Calculations on rhombohedral Ni2BaSb2O8 (R3) with DFT-PBEsol yield a density of 5.734 g/cm³, a mean distance to the nearest neighbour of 2.009 Å, a lattice constant a of 5.109 Å, a lattice constant c of 24.07 Å and a mean distance from the Sb site to its 4 nearest neighbours of 1.922 Å. With PBE+D3(BJ), we obtain for trigonal Sn4SSe7 (P3m1) a density of 6.118 g/cm³, a mean distance to the nearest neighbour of 2.791 Å, a lattice constant a of 3.810 Å, a lattice constant c of 22.88 Å and a mean distance from the Sn site to its 6 nearest neighbours of 2.800 Å. With PBE+D3(BJ), we obtain for WSnS3Se (P3m1) a density of 6.560 g/cm³, a mean distance to the nearest neighbour of 2.525 Å, a lattice constant a of 3.398 Å, a lattice constant c of 12.09 Å and a mean distance from the Sn site to its 6 nearest neighbours of 2.558 Å. Calculations on Li2TaAsO6 (R-3) with DFT-PBEsol yield a density of 6.361 g/cm³, a mean distance to the nearest neighbour of 1.873 Å, a lattice constant a of 5.003 Å, a lattice constant c of 13.21 Å and a mean distance from the As site to its 6 nearest neighbours of 1.834 Å. With DFT-PBEsol, we obtain for cubic In3SrKP4 (P-43m) a density of 3.729 g/cm³, a mean distance to the nearest neighbour of 2.752 Å, a lattice constant a of 6.423 Å and a mean distance from the K site to its 4 nearest neighbours of 2.728 Å. With DFT-PBEsol, we obtain for tetragonal TiZr3Se8 (I-42m) a density of 5.711 g/cm³, a mean distance to the nearest neighbour of 2.561 Å, a lattice constant a of 6.453 Å, a lattice constant c of 13.31 Å and a mean distance from the Se site to its first shell of neighbours of 2.618 Å. Calculations on orthorhombic PtMnSr (Imma) with DFT-PBEsol (remark: not the ground state) yield a density of 9.522 g/cm³, a mean distance to the nearest neighbour of 2.873 Å, a lattice constant a of 5.435 Å, a lattice constant b of 5.693 Å, a lattice constant c of 7.613 Å and a mean distance from the Mn site to its 6 nearest neighbours of 2.731 Å. With DFT-PBE, we obtain for HfZr2NbO8 (Pmm2) a density of 7.149 g/cm³, a mean distance to the nearest neighbour of 2.065 Å, a lattice constant a of 3.600 Å, a lattice constant b of 3.600 Å, a lattice constant c of 10.43 Å and a mean distance from the Nb site to its 4 nearest neighbours of 2.047 Å. Calculations on Ag6CS (P-6m2) with DFT-PBE yield a density of 8.210 g/cm³, a mean distance to the nearest neighbour of 2.466 Å, a lattice constant a of 4.521 Å, a lattice constant c of 7.901 Å and a mean distance from the S site to its 5 nearest neighbours of 2.610 Å. Calculations on trigonal Ti4S5Se3 (P3m1) with PBE+D3(BJ) yield a density of 4.226 g/cm³, a mean distance to the nearest neighbour of 2.470 Å, a lattice constant a of 3.363 Å, a lattice constant c of 23.61 Å and a mean distance from the Ti site to its 6 nearest neighbours of 2.477 Å. With PBE+D3(BJ), we obtain for Sn2S2SeTe (P3m1) a density of 5.726 g/cm³, a mean distance to the nearest neighbour of 2.753 Å, a lattice constant a of 3.763 Å, a lattice constant c of 12.02 Å and a mean distance from the Sn site to its 6 nearest neighbours of 2.853 Å. When SrCoO3 (Pm-3m) is measured, the density is 5.605 g/cm³ (perovskite, from unit-cell volume) and a = 3.836 Å (cubic perovskite). With DFT-PBEsol, we obtain for cubic perovskite SrCoO3 (Pm-3m) a density of 6.007 g/cm³, a mean distance to the nearest neighbour of 2.044 Å, a lattice constant a of 3.775 Å and a mean distance from the Sr site to its 12 nearest neighbours of 2.669 Å. Calculations on tetragonal Sn5SSeTe3 (I4mm) with DFT-PBE yield a density of 5.868 g/cm³, a mean distance to the nearest neighbour of 2.940 Å, a lattice constant a of 4.430 Å, a lattice constant c of 31.36 Å and a mean distance from the Sn site to its 6 nearest neighbours of 3.139 Å. With DFT-PBEsol, we obtain for ScAl2GaO6 (R3) a density of 4.594 g/cm³, a mean distance to the nearest neighbour of 1.912 Å, a lattice constant a of 4.982 Å, a lattice constant c of 13.35 Å and a mean distance from the Sc site to its 6 nearest neighbours of 2.097 Å. Calculations on rhombohedral ZnCs2SeSO6 (R-3m) (R-3m configuration, 0% heteroatomic pairs) with DFT-PBEsol yield a density of 4.840 g/cm³, a mean distance to the nearest neighbour of 1.949 Å, a lattice constant a of 5.522 Å and a lattice constant c of 41.96 Å. Calculations on monoclinic Pd4SiGe3 (Pm) with DFT (r2SCAN) yield a density of 8.816 g/cm³, a mean distance to the nearest neighbour of 2.477 Å, a lattice constant a of 5.711 Å, a lattice constant b of 3.550 Å, a lattice constant c of 6.240 Å and a β of the conventional cell of 90.06 °.